| compound | space group | case | theory | remark | result | experiment |
|---|---|---|---|---|---|---|
| Pb<sub>2</sub>Bi<sub>2</sub>Te<sub>5</sub> | No. 8 | - | r²SCAN | doubtful: the gap is so narrow that the bands may be inverted | average electron effective mass 0.11 m_e | - |
| Pd<sub>2</sub>GeSi | No. 11 | using the Ni<sub>2</sub>GeSi cell parameters | optB86b-vdW | - | calculated energy band gap 0.00 eV | - |
| LiYS2 | R-3m | - | PBEsol | - | arithmetic mean of the Voigt and Reuss shear moduli 32.85 GPa; E<sub>Hill</sub> 81.56 GPa; elastic constant C<sub>11</sub> 120.1 GPa; elastic constant C<sub>12</sub> 33.01 GPa; elastic constant C<sub>13</sub> 25.38 GPa | - |
| wurtzite GaAs | No. 186 | 0.5 GPa | PBE | without LO-TO splitting | highest phonon wavenumber at q = 0 (without LO–TO splitting) 261 1/cm | GaAs (P63mc): highest zone-centre phonon = 267 cm⁻¹ (nanostructure, Raman scattering at room temperature) |
| Zr2CSn MAX phase | P63/mmc | - | PBEsol | - | average volume per atom 17.7 A^3/atom | - |
| Nb<sub>3</sub>Sn | No. 221 | 6 GPa | LDA | - | DOS within ~0.2 eV of E<sub>F</sub> 0.991 states/eV per atom; mean Fermi velocity ⟨v<sub>F</sub>⟩ 3.152 10⁵ m/s | - |
| Li<sub>2</sub>AgAs | No. 63 | using the Li<sub>2</sub>AgSb cell parameters | PBE | without LO-TO splitting | highest phonon wavenumber at q = 0 (without LO–TO splitting) 299 1/cm | - |
| Sc<sub>3</sub>Ga<sub>2</sub>AlN<sub>6</sub> | No. 8 | 8 GPa | r2SCAN+D3(BJ) | - | calculated energy band gap 2.41 eV | - |
| GeSi<sub>5</sub> | No. 156 | - | r²SCAN | - | arithmetic mean of the Voigt and Reuss shear moduli 67.08 GPa; E<sub>Hill</sub> 162.2 GPa; elastic constant C<sub>11</sub> 190.3 GPa; elastic constant C<sub>12</sub> 49.15 GPa; elastic constant C<sub>13</sub> 39.35 GPa | - |
| CsRbPdBr5F | Imm2 | - | rev-vdW-DF2 | - | calculated direct gap E<sub>g</sub>,dir 0.607 eV | - |
| HfZrO<sub>4</sub> | No. 31 | 20 GPa | PET-OMat-S (machine-learned potential) | - | average volume per atom 11.7 A^3/atom | - |
| Ni<sub>4</sub>GeSi<sub>3</sub> | No. 146 | - | MACE-MPA-0 (machine-learned potential) | without LO-TO splitting | highest phonon wavenumber at q = 0 (without LO–TO splitting) 351 1/cm | - |
| HfTi<sub>3</sub>NbN<sub>5</sub> | No. 160 | biaxial ε<sub>∥</sub> = -0.5%, (0001) plane | PBE | - | lattice strain perpendicular to the (0001) planes 0.415 % | - |
| Ba<sub>2</sub>MnV<sub>2</sub>O<sub>9</sub> | No. 4 | - | PBE+U | - | average volume per atom 15.5 A^3/atom | - |
| CdCuO<sub>2</sub> | No. 123 | - | rev-vdW-DF2 | without LO-TO splitting | highest phonon wavenumber at q = 0 (without LO–TO splitting) 581 1/cm | - |
| CoPtCu | No. 156 | - | PBE | - | calculated energy band gap 0.00 eV | - |